MnNiP (P-62m) (-1.6% biaxial strain in the (11-20) plane) was studied in PET-OMat-S (machine-learned potential), where its volume equals 11.1 Å³ per atom.
Within PBEsol, HgCdS2 (P3m1) (under biaxial strain of -2.4% in the (10-10) plane) is found to have a volume of 24.6 Å³ per atom.
Within PET-OMat-S+D3(BJ) (machine-learned potential), BaCaTi2O6 (Fm-3m) (+1.2% biaxial strain in the (001) plane) is found to have a volume of 12.4 Å³ per atom.
AlIn3As4 (P-43m) was studied in SevenNet-l3i5 (machine-learned potential), where its volume equals 28.0 Å³ per atom.
Within PBEsol, TiSiC2 (P3m1) (under biaxial strain of +1.5% in the (0001) plane) is found to have a volume of 11.8 Å³ per atom.
GeSi2 (Imm2) (under biaxial strain of -0.8% in the (001) plane) was studied in Tersoff (force field), where its volume equals 20.7 Å³ per atom.
Within PET-OMat-S (machine-learned potential), MnCdS2 (Cm) is found to have a volume of 24.1 Å³ per atom.
Within rVV10, PtSnTe4 (P-3m1) is found to have a volume of 29.4 Å³ per atom.
Within vdW-DF2, hcp Hf (P63/mmc) is found to have a volume of 23.2 Å³ per atom. As measured, Hf (P63/mmc) has a volume of 22.35 Å³/atom (diffraction).
NbTa4TiC6 (P3m1) (under uniaxial strain of +0.8% in the [0001] direction) was studied in PET-OMat-S (machine-learned potential), where its volume equals 11.1 Å³ per atom.
Al2FeLa3O9 (P4/mmm) (under uniaxial strain of -3% in the [001] direction) was studied in CHGNet 0.3.0 (machine-learned potential), where its volume equals 11.3 Å³ per atom.
Within PET-MAD-S 1.6 (machine-learned potential), Mo5B2Si (I4/mcm) (pressurized to 10 GPa) is found to have a volume of 12.1 Å³ per atom. In experiments on Mo5B2Si (I4/mcm) at ambient pressure, the volume is 12.47 Å³/atom (diffraction).
Within PBE, AlGaInSb3 (Imm2) is found to have a volume of 32.4 Å³ per atom.
Al3ScO6 (R3) (under uniaxial strain of +3.6% in the [0001] direction) was studied in rigid-ion Morse (force field), where its volume equals 9.4 Å³ per atom.
In3GaP4 (Amm2) (Amm2 order) was studied in MACE-MPA-0 (machine-learned potential), where its volume equals 25.3 Å³ per atom.
Al5Ga3Sr2 (P2) was studied in PET-OMat-S (machine-learned potential), where its volume equals 22.0 Å³ per atom.
rock salt indium arsenide (under biaxial strain of +1.6% in the (111) plane) was studied in LDA, where its volume equals 22.2 Å³ per atom. In experiments on unstrained InAs (F-43m), the volume is 27.79 Å³/atom (diffraction).
Within rev-vdW-DF2, Pb2CdCuO4 (P4mm) is found to have a volume of 16.2 Å³ per atom.
MoWO6 (P4/mmm) (pressurized to 16 GPa) was studied in vdW-DF-cx, where its volume equals 13.1 Å³ per atom.
Within MACE-MPA-0 (machine-learned potential), ZrMg2O4 (Fd-3m) is found to have a volume of 11.8 Å³ per atom.
Within r²SCAN, Hf2NbO6 (P-3m1) (+3% biaxial strain in the (0001) plane) is found to have a volume of 10.7 Å³ per atom.
fcc indium was studied in PBE, where its volume equals 27.2 Å³ per atom. When In (I4/mmm) is measured, the volume is 25.49 Å³/atom (diffraction).
face-centered cubic platinum was studied in LDA, where its volume equals 14.7 Å³ per atom. Experiment gives Pt (Fm-3m) a volume of 15.08 Å³/atom (diffraction).
BaAg2ZrTe4 (Cmm2) (-0.5% uniaxial strain along [010]) was studied in PBE, where its volume equals 35.4 Å³ per atom.